Calculated properties

Formula & Space group & Case & lab value & Functional & Remark & Result \\
\hline
chalcopyrite CuBS$_2$ & - & +3% [001] uniaxial strain & - & PBEsol & - & ⟨ε$_⊥$⟩ -0.960 % \\
Al$_2$In$_2$N$_3$Sb & Pm, #6 & +3% biaxial (100) strain at constant perpendicular cell length & - & PBEsol & - & lowest Γ-point phonon frequency excluding acoustic modes (imaginary reported as negative) 67.32 cm-1 \\
HfYNO$_2$ & I2$_1$2$_1$2$_1$, #24 & - & - & r2SCAN+D3(BJ) & - & average ε$_∞$ 5.407; n$_{avg}$ (long-wavelength limit, mean over directions) 2.325 \\
Fr2AgBiBr2Cl4 & I4/mmm & - & - & r²SCAN & - & average ε$_∞$ 4.059; n$_{avg}$ (long-wavelength limit, mean over directions) 2.015 \\
Ba2TcH7 & Cm & +6.75% shear strain between [001] and [010] & - & PBEsol & doubtful: the cell may not be fully relaxed & lowest Γ-point phonon frequency excluding acoustic modes (imaginary reported as negative) 60.75 cm-1 \\
VTaC$_2$ & Pmmn, #59 & - & - & LDA & - & density of electronic states g(E) within roughly 0.2 eV on either side of the Fermi level 0.470 states/eV per atom \\
AlRu$_4$Nb$_3$ & Cmmm, #65 & - & - & HSE06 & doubtful: the k-mesh, or the interpolation on it, may be too coarse & density of electronic states g(E) within roughly 0.2 eV on either side of the Fermi level 0.482 states/eV per atom \\
YZrPt & P4/nmm & - & - & PET-OMat-S (machine-learned potential) & without LO-TO splitting & ω$_{max}$(Γ) 220 cm-1 \\
SrO2 & Immm & on the lattice of CaO2 & unstrained SrO2 (I4/mmm): highest zone-centre phonon = 865 cm⁻¹ (powder, Raman) & PBEsol & without LO-TO splitting & ω$_{max}$(Γ) 963 cm-1 \\
InTlBa$_2$Br$_5$Cl & P1, #1 & - & - & r2SCAN+SOC & - & average volume per atom 41.9 Å³/atom \\
Nb$_3$Se$_2$Te$_4$ & P3m1, #156 & - & - & LDA & - & average volume per atom 23.9 Å³/atom \\
NaNO$_2$ & C2, #5 & - & NaNO2 (ferroelectric): optical gap = 3.14 eV (single crystal, 293 K) & DD-r2SCANH & - & theoretical band gap E$_g$ 7.08 eV \\
Cu$_2$CdO$_3$ & Pmmn, #59 & - & - & PBEsol & doubtful: a missing or small moment may come from starting with too little spin, or none & density of electronic states g(E) within roughly 0.4 eV on either side of the Fermi level 0.292 states/eV per atom \\
GaCuMn & P6$_3$/mmc, #194 & - & - & PBEsol & - & net spin moment 0.94 μ_B/atom \\
K2SeCl4 & I4/mmm & - & - & r²SCAN & without LO-TO splitting & ω$_{max}$(Γ) 262 cm-1 \\
ScGa3Se4Te2 & C2 & - & - & PBEsol & - & average distance from Sc to its 6 nearest neighbors 2.738 Å; average distance from Ga to its 6 nearest neighbors 2.697 Å \\